Within SevenNet-0 (machine-learned potential), Cs2Tl3I2Br3 (space group C2/m) is found to have a ΔEf of -1.28 eV/atom. Within r²SCAN+D4, ordered LaP0.5As0.5 (space group P4/mmm) is found to have a ΔEf of -1.84 eV/atom. URh2Si2 (space group I4/mmm) ((110) plane strained biaxially by +3.6%) was studied in HSE06, where its calculated E_gap equals 0.00 eV. Mo2Al3 (space group I4/mmm) ((001) plane strained biaxially by +1.2%) was studied in OFR2, where its average volume per atom equals 15.3 Å3/atom. CuGaSi2O6 (space group R3) ((0001) plane strained biaxially by +1%) was studied in LDA, where its calculated E_gap equals 0.54 eV. Pd2Te (space group P6_3/mmc) was studied in LDA (remark: doubtful: it includes the strain energy of another functional's geometry), where its ΔEf equals -0.15 eV/atom. Within LDA, Zn2HgTe3 (space group P1) is found to have a calculated E_gap of 0.00 eV. AgP3O8 (space group C2/m) was studied in r²SCAN, where its ΔEf equals -1.96 eV/atom. KNp2Te6 (space group Immm) (+3% biaxial strain in the (001) plane) was studied in WC (remark: doubtful: the k-mesh, or the interpolation on it, may be too coarse), where its largest atomic spin magnetic moment equals 3.391 μ_B. MnIr2Zn (space group R-3m) was studied in PBEsol+DMFT, where its calculated E_gap equals 0.00 eV. AgCu2Sb4 (space group R-3m) was studied in r²SCAN, where its stiffness matrix element C11 equals 90.82 GPa, its stiffness matrix element C12 equals 62.14 GPa, its stiffness matrix element C13 equals 59.65 GPa, its stiffness matrix element C33 equals 63.48 GPa and its stiffness matrix element C44 equals -0.05 GPa. ordered Mg0.2Zn0.8Se0.4Te0.6 (space group R3m) (under uniaxial strain of +2% in the [11-20] direction, other dimensions fixed) was studied in r²SCAN, where its mean NN distance equals 2.567 angstrom, its min. Se–1NN distance equals 2.463 angstrom and its longest center-to-vertex distance in the Se coordination polyhedron equals 2.579 angstrom. GaAl2Sb3 (space group P3m1) (P3m1 atomic arrangement with 33% mixed pairs) was studied in r²SCAN+D4, where its relative energy E_rel (reference: P63mc ordering) equals -0.049 meV atom⁻¹. Pd2Fe3Co2 (space group Imm2) was studied in HSE06, where its calculated E_gap equals 0.00 eV. SbAlPAs (space group I4_1md) was studied in PET-OMat-S (machine-learned potential), where its average volume per atom equals 20.7 Å3/atom. c-trihafnium tetranitride (uniaxially strained by +1.2% along [111]) was studied in HISS, where its average electron effective mass equals 0.38 m_e. B2 PdCu (space group Pm-3m) was studied in PBEsol, where its density of electronic states g(E) within roughly 0.2 eV on either side of the Fermi level equals 1.003 states/eV per atom, its average band velocity magnitude at EF equals 3.056 10⁵ m/s, its isotropic shear modulus μ (Hill approximation) equals 53.20 GPa, its polycrystalline Young's modulus (Hill) equals 145.6 GPa, its stiffness matrix element C11 equals 208.2 GPa and its stiffness matrix element C12 equals 172.2 GPa. Within BEEF-vdW, Pt4Ni5 (space group I4/mmm) (+1.6% biaxial strain in the (001) plane) is found to have a density of electronic states g(E) within roughly 0.2 eV on either side of the Fermi level of 1.577 states/eV per atom, a spin polarisation in the vicinity of the Fermi level of -59.19 % and a largest atomic spin magnetic moment of 0.780 μ_B. GePb8C3 (space group P3m1) ((0001) plane strained biaxially by -1%) was studied in rev-vdW-DF2, where its average volume per atom equals 26.1 Å3/atom. As measured, Ti (P63/mmc) has a volume of 17.64 Å³/atom (diffraction). titanium (space group Fm-3m) was studied in LDA, where its average volume per atom equals 16.0 Å3/atom. Within HSE06, Ge2Te2Se (space group Cmc2_1) is found to have a density of electronic states g(E) within roughly 0.2 eV on either side of the Fermi level of 0.353 states/eV per atom. Np2Pt2In (space group P4/mbm) was studied in r²SCAN (remark: not the ground state), where its total magnetic moment per atom equals 1.51 μB/atom. Within PBEsol, Mn2AgAl3 (space group P4/mmm) (-4.5% uniaxial strain along [001], other dimensions held) is found to have a total magnetic moment per atom of 0.62 μB/atom. Within PBEsol, Sn4CGe3 (space group P3m1) (+1.8% shear, axes [0001] and [1-100]) is found to have an elastic strain energy of 0.624 meV atom⁻¹ and a shearing stress of 0.447 GPa. C2H4O2SSe (space group Pc) (at 1.5 GPa) was studied in LDA, where its hole effective mass mh* harmonically averaged over directions equals 1.343 m_e. Within vdW-DF3-opt2, YBi3Mo4N12 (space group C2) is found to have a calculated Eg (direct) of 1.162 eV. PtNbMoS6 (space group P3m1) was studied in rev-vdW-DF2, where its density of electronic states g(E) within roughly 0.2 eV on either side of the Fermi level equals 0.369 states/eV per atom. Measurements on Zr (P63/mmc) find a bulk modulus of 94.5 GPa (adiabatic, ultrasonics). fcc zirconium was studied in r²SCAN, where its incompressibility equals 90 GPa. Within r²SCAN, Li7Ag2 (space group P-31m) is found to have an incompressibility of 24 GPa. Experiment gives K2SrTa2O7 (I4/mmm) a volume of 14.42 Å³/atom (diffraction). Within SevenNet-0 (machine-learned potential), K2SrTa2O7 (space group I4/mmm) is found to have an average volume per atom of 14.8 Å3/atom. NaNdO2 (space group R-3m) (at 9 GPa) was studied in PBEsol, where its density of electronic states g(E) within roughly 0.2 eV on either side of the Fermi level equals 1.050 states/eV per atom, its average band velocity magnitude at EF equals 0.694 10⁵ m/s, its spin polarisation in the vicinity of the Fermi level equals 100 % and its largest atomic spin magnetic moment equals 2.829 μ_B. NiPdIn2 (space group Pmm2) was studied in optB86b-vdW (remark: doubtful: it includes the strain energy of another functional's geometry), where its relative energy E_rel (reference: Pmmm ordering) equals 2.155 meV atom⁻¹.